Pt$_3$Rh$_2$La (#65) by DFT-HSE06 => calculated band gap E$_g$ 0.00 eV
GaNbF$_6$(0 0 1) surface (#225), 13.4 Å thick layer by HSE12 => calculated band gap E$_g$ 4.11 eV
Pt$_2$RuSc$_3$(1 1 0) surface (#123), 7.0 Å thick layer by DFT-HSE06 => calculated band gap E$_g$ 0.00 eV
CoLaSr(1 0 0) surface (#63), 5.9 Å thick layer by DFT-r2SCAN => calculated band gap E$_g$ 0.00 eV
In$_3$Pt$_2$Y$_2$ (#12) by HISS => calculated band gap E$_g$ 0.00 eV
Ca2LaZn2Ga2 (R-3m), (11-20) surface, 6.6 Å film by DFT-r2SCAN => calculated band gap E$_g$ 0.00 eV
LaRhNiAl2 (P4/nmm), (100) surface, 4.3 Å film by HSEsol => calculated band gap E$_g$ 0.00 eV
Bi$_2$ZnO$_6$ (#162) by optPBE-vdW => calculated band gap E$_g$ 0.00 eV [expt.: Bi2ZnO6 (P42/mnm): band gap 1.7 eV (powder, optical band gap)]
Au$_2$YbSi$_2$(1 0 0) surface (#139), 10.6 Å thick layer by DFT-HSE06 => calculated band gap E$_g$ 0.00 eV
AlIn$_4$P$_3$Sb$_2$ (#119) by BEEF-vdW => calculated band gap E$_g$ 0.27 eV
Fe2NiP (I-4) by DFT-PBEsol => calculated band gap E$_g$ 0.00 eV
Mg3Y3CuSi2 (P-62m) by DFT-r2SCAN => calculated band gap E$_g$ 0.00 eV